{"compound": "paramelaconite (Cu₄O₃)", "lab value": "ordered moment 0.46 μB (single crystal, for Cu, single-crystal neutron diffraction)", "method": "hybrid DFT (HSE06)", "D(E) averaged from about 0.4 eV below to about 0.4 eV above E_F [states/eV per atom]": 0.000, "largest atomic spin magnetic moment [Bohr magnetons]": 0.726}